First-principles data

Crystal; Space group; System; expt.; Method; Remark; E_vac − EF [eV]
dinickel silicide (Ni2Si); Pnma, no. 62; (1 0 2)-oriented surface, outer planes as cut: Si/Si/Si/Ni at depths of 0.0/0.1/0.2/0.4 Å, axes: 5.0 × 3.7 × 7.0 Å; Ni2Si (Pnma): work function 4.9 eV; optB88-vdW//rev-vdW-DF2; not checked against measurements; 4.88
rhodium aluminide (RhAl); Pm-3m, no. 221; (2 1 1)-oriented surface; -; optB88-vdW//rev-vdW-DF2; not checked against measurements; 4.65
TiSi2; Fddd; (113) surface, outer planes as cut: Ti/Si/Si/Si at depths of 0.0/0.2/0.8/1.0 Å, axes: 4.8 × 8.3 × 8.5 Å; TiSi2 (Fddd): work function 4.53 eV (photoemission in ultrahigh vacuum); rev-vdW-DF2; not checked against measurements; 3.93
copper dialuminide (CuAl2); I4/mcm, no. 140; (2 1 1)-oriented surface, outer planes as cut: Al/Cu/Cu/Al at depths of 0.0/0.2/1.4/1.6 Å, axes: 6.0 × 6.0 × 4.9 Å; -; rev-vdW-DF2; "not checked against measurements; the surface reconstructs far from this termination"; 4.59
Mo(110) with Ga in a quarter of its top layer; -; -; -; r2SCAN+rVV10; the added element's arrangement is assumed; 4.58
vanadium disilicide (VSi2); P6222, no. 180; (10-11)-oriented surface, outer planes as cut: VSi/V/VSi/Si at depths of 0.0/0.6/1.1/1.7 Å; VSi2 (P6222): work function 3.2 eV (298 K); rev-vdW-DF2; not checked against measurements; 4.28
tungsten (W); Im-3m, no. 229; (9 9 -2) face, unreconstructed (110) vicinal; -; PBEsol; not checked against measurements; 4.69
PdAl; P213; (201) surface, outer planes as cut: Pd/Pd/Pd/Pd at depths of 0.0/0.2/0.6/0.8 Å; -; r2SCAN+rVV10//rev-vdW-DF2; not checked against measurements; 4.33